crystal & space group & case & functional & remark & result & expt. \\
\hline
Sc2Ge2Te5 & P-3m1 & As_Te defect (next to 6 Ge), 1 in 20 & r2SCAN+rVV10 & - & lattice constant a 4.135 Å; lattice constant c 17.05 Å; mean distance from the doped site to its 6 nearest neighbours 2.745 Å; change in volume per atom -1.863 % & - \\
ordered Hf1.5Zr0.5NbN3 & P3m1 & V_N (q = 0) defect (site 1 of 6), 36-atom cell & DFT (PBE) & - & mean outward shift of the defect site's first shell of neighbours 0.038 Å; largest shift of a host atom 0.087 Å & - \\
ordered AlP0.5As0.5 & Pmn2_1 & - & MACE-MPA-0 (machine-learned potential) & without LO-TO splitting & highest zone-center phonon frequency 405 cm-1 & - \\
intermetallic Co3Al4(0 0 1) & C2/m & 13.5 Å film & DFT (PBEsol) & - & mean distance to the nearest neighbour 2.364 Å; distance between the film's outermost nuclei 11.89 Å; shortest distance between two atoms 2.330 Å & - \\
BaPd2SbBi & Pmm2 & - & r2SCAN meta-GGA & doubtful: it includes the strain energy of another functional's geometry & formation energy -0.78 eV/atom & - \\
CaCu5-type YCu5 & P6/mmm & V_Y (q = 0) defect, 36-atom cell, Cu-rich & DFT (PBEsol) & - & formation energy 2.19 eV & - \\
Ta2NbC2Si & I4mm & - & DFT (PBE) & - & lattice constant a 3.093 Å; lattice constant c 17.76 Å; density 9.909 g/cm³; mean distance to the nearest neighbour 2.267 Å; shortest distance between two atoms 2.150 Å & - \\
CaBGeP(1 0 0) & P4/nmm & 4.0 Å film & DFT-LDA & - & calculated band gap 0.00 eV & - \\
chalcopyrite-type zinc silicon diphosphide(1 1 0) & - & 7.6 Å film & DFT (PBE) & - & calculated band gap 0.96 eV & ZnSiP2 (chalcopyrite, I-42d): band gap = 2.1 eV (earlier experiments on single crystals) \\
InGaSb2 & P3m1 & (11-20) surface, 11.1 Å film & DFT (PBEsol) & - & mean distance to the nearest neighbour 2.681 Å; distance between the film's outermost nuclei 9.650 Å; shortest distance between two atoms 2.612 Å & - \\
ZnO (zinc monoxide) & I4/mmm & Fe_Zn defect, under -0.8% of biaxial strain in the (001) plane, 25% Fe & DFT (PBE) & - & net spin moment of the cell 4.035 μB; largest spin moment on one atom 3.502 μB & - \\
2H-carborundum(10-10) & - & 16.1 Å film, hydrogen-capped & HSE06@PBE & - & ionization energy 5.49 eV & - \\
ordered Cs0.75Rb0.25BaI3 & Pm & - & PET-MAD-S 1.6 (machine-learned potential) & - & formation energy -2.13 eV/atom & - \\
GaAlNAs(11-20) & P3m1 & 3.6 Å film & DFT (PBEsol) & - & surface energy 0.19 J/m2 & - \\
ordered Sn0.5Ge0.25Si0.25 & - & (010)-oriented slab, about 8 Å thick (on the ordered crystal's own axes), with Pb for the outermost Ge & DFT-LDA & - & work function 4.29 eV & - \\
magnesium manganese tin germanide MgMn6SnGe5 & P-6m2 & - & DFT (PBEsol) & - & volume 14.2 Å³/atom & - \\
potassium manganese arsenide KMn2As2 & I4/mmm & - & r2SCAN meta-GGA & - & largest spin moment on one atom 3.517 μB & - \\
dhcp palladium & P6_3/mmc & - & DFT (PBEsol) & - & lattice constant a 2.733 Å; lattice constant c 9.001 Å; density 12.14 g/cm³; mean distance to the nearest neighbour 2.733 Å; shortest distance between two atoms 2.733 Å & Pd (cubic, Fm-3m): density = 12 g/cm³ (293 K) \\
CoAl2 & P-3m1 & (11-20) surface, 6.9 Å film & DFT-LDA & - & density of states within about 0.2 eV of the Fermi level 0.907 states/eV per atom; spin polarisation near the Fermi level -34.99 %; largest spin moment on one atom 0.922 μB & - \\
ordered MgSn0.5Si0.5N2 & I-4 & Ge_Si defect, 1 in 4 & DFT (PBEsol) & doubtful: it includes the strain energy of another functional's geometry & substitution energy 2.37 eV & - \\
In2Ga4P3Sb3 & Pmm2 & V_Ga (q = 0) defect (next to 4 P), 24-atom cell & r2SCAN meta-GGA & - & mean outward shift of the defect site's first shell of neighbours -0.278 Å; largest shift of a host atom 0.573 Å & - \\
titanium niobium carbide Ti3NbC2 & Imm2 & Ta_Ti defect (site 2 of 3), 16.7% Ta & DFT (PBE) & - & density of states within about 0.4 eV of the Fermi level 0.673 states/eV per atom & - \\
LaSi2NbO8 & I-4m2 & - & BLYP & - & formation energy -2.85 eV/atom & - \\
ordered PdSi0.5Ge0.5(0 1 0) & Pmc2_1 & 6.2 Å film & r2SCAN meta-GGA & - & mean distance to the nearest neighbour 2.433 Å; distance between the film's outermost nuclei 4.954 Å; shortest distance between two atoms 2.367 Å & - \\